DFT results

Calculations on InGa5Sb6 (P3m1) with PET-OMat-S (machine-learned potential) (remark: without LO-TO splitting) yield a highest zone-center phonon frequency of 207 cm-1. With PET-OMat-S (machine-learned potential), we obtain for CaAlSi (Cmcm) (remark: without LO-TO splitting) a highest zone-center phonon frequency of 316 cm-1. With HSE, we obtain for Mg3ZnSTe3 (R3m) (remark: without LO-TO splitting) a highest zone-center phonon frequency of 297 cm-1. With r²SCAN, we obtain for AgCd2AlS4 (I-42m) (remark: without LO-TO splitting) a highest zone-center phonon frequency of 428 cm-1. With GGA-PBEsol, we obtain for Heusler MnCo2Ge (under biaxial strain of -4.5% in the (001) plane, other dimensions fixed) (remark: without LO-TO splitting) a highest zone-center phonon frequency of 331 cm-1. With HSE, we obtain for NiCuSb2 (P-3m1) ((11-20) plane strained biaxially by +1%) (remark: without LO-TO splitting) a highest zone-center phonon frequency of 214 cm-1. Calculations on Al5AsSb4 (I-4) (at 0.5 GPa) with r²SCAN (remark: without LO-TO splitting) yield a highest zone-center phonon frequency of 333 cm-1. Calculations on La2Rh4FeNiB2 (I4/mmm) with GGA-PBEsol (remark: without LO-TO splitting) yield a highest zone-center phonon frequency of 627 cm-1. With r²SCAN, we obtain for Mg2ScTaO6 (R3) ((0001) plane strained biaxially by -0.75%) (remark: without LO-TO splitting) a highest zone-center phonon frequency of 797 cm-1. With r²SCAN, we obtain for YGe3 (Cmcm) (remark: without LO-TO splitting) a highest zone-center phonon frequency of 257 cm-1. Calculations on FeNiSi8 (Cmmm) with HSE (remark: without LO-TO splitting) yield a highest zone-center phonon frequency of 485 cm-1. Calculations on ordered Sn0.5Ge1.5O3 (R3) with optB88-vdW (remark: without LO-TO splitting) yield a highest zone-center phonon frequency of 610 cm-1. Calculations on ordered Al0.5Ga0.5VO4 (C2/m) with SevenNet-l3i5 (machine-learned potential) (remark: without LO-TO splitting) yield a highest zone-center phonon frequency of 914 cm-1. With PET-MAD-S 1.6 (machine-learned potential), we obtain for Fr2AsOCl4F (I4mm) (-0.8% uniaxial strain along [001]) (remark: without LO-TO splitting) a highest zone-center phonon frequency of 823 cm-1. Calculations on ordered CrGeS0.5Te1.5 (R3m) with GGA-PBEsol (remark: without LO-TO splitting) yield a highest zone-center phonon frequency of 202 cm-1. Calculations on MgRh2 (Fd-3m) with PET-OMat-S (machine-learned potential) (remark: without LO-TO splitting) yield a highest zone-center phonon frequency of 332 cm-1. With GGA-PBEsol, we obtain for Ta2CrMn2Fe (C2/m) (remark: without LO-TO splitting) a highest zone-center phonon frequency of 364 cm-1. Calculations on ordered Ti0.5Zr0.5VSi (I4mm) with MACE-MPA-0 (machine-learned potential) (remark: without LO-TO splitting) yield a highest zone-center phonon frequency of 361 cm-1. With r²SCAN, we obtain for Sr2CoRuFe2Si4 (C222) (remark: without LO-TO splitting) a highest zone-center phonon frequency of 425 cm-1. Calculations on beta-gallium nitride with GGA-PBEsol (remark: without LO-TO splitting) yield a highest zone-center phonon frequency of 536 cm-1. In experiments on it, the highest zone-centre phonon is 552 cm⁻¹. With GGA-PBEsol, we obtain for Cu4ZrTe4 (I-42m) (remark: without LO-TO splitting) a highest zone-center phonon frequency of 253 cm-1. With r²SCAN, we obtain for gamma′-tetranickel nitride ((001) plane strained biaxially by -0.8%) (remark: without LO-TO splitting) a highest zone-center phonon frequency of 621 cm-1. Calculations on NbWTi2C4 (R3m) with r²SCAN (remark: without LO-TO splitting) yield a highest zone-center phonon frequency of 707 cm-1. Calculations on IrPdCuAl (F-43m) with HSE (remark: without LO-TO splitting) yield a highest zone-center phonon frequency of 292 cm-1.